First-principles data

alpha-TeO2 in P4_12_12, no. 92; WC; calculated band gap 2.76 eV [experimental value: optical gap = 3.69 eV (from a Tauc plot for an indirect gap, at room temperature, by diffuse reflectance, on a powder)]
monoclinic Ag2PdSn in Pm, no. 6, -1% [001] uniaxial strain; DFT-PBEsol; lattice constant a 5.152 Å; lattice constant b 4.655 Å; lattice constant c 5.723 Å; density 10.67 g/cm³; mean distance to the nearest neighbour 2.825 Å; shortest distance from Sn to its first shell of neighbours 2.791 Å
monoclinic HfNb3O8 in Cm, no. 8; DFT-PBE (remark: doubtful: it includes the strain energy of another functional's geometry); formation energy -2.68 eV per atom
cubic LaB6 in Pm-3m, no. 221; AM05; density of states within about 0.2 eV of the Fermi level 0.128 states/eV per atom; shear modulus (Hill average) 133.7 GPa; Young's modulus (Hill average) 321.4 GPa; elastic constant C11 489.1 GPa; elastic constant C12 25.45 GPa; elastic constant C44 90.88 GPa [experimental value: Young's modulus = 393 GPa, C11 = 453.3 GPa (single crystal, 300 K, sound velocity), C12 = 18 GPa (single crystal, 200 K, ultrasonic), C44 = 84 GPa (single crystal, 200 K, ultrasonic)]
Zn2SeTe in P3m1; Stillinger-Weber (force field); shear modulus (Hill average) 32.72 GPa; Young's modulus (Hill average) 86.13 GPa; elastic constant C11 132.3 GPa; elastic constant C12 63.27 GPa; elastic constant C13 49.14 GPa; elastic constant C33 118.8 GPa
GaAlBN3 in P3m1; GW (G₀W₀@PBEsol); calculated band gap 4.19 eV
orthorhombic HfZrO4 in Pmmn, no. 59; DFT-PBEsol; lowest optical phonon at the zone centre (negative if imaginary) 41.49 cm⁻¹; mean electronic relative permittivity 5.364; long-wavelength refractive index (mean over directions) 2.316
orthorhombic Na2TeO3 in Pma2, no. 28, -0.75% [100] uniaxial strain; DFT-PBEsol; mean electron effective mass 0.95 electron masses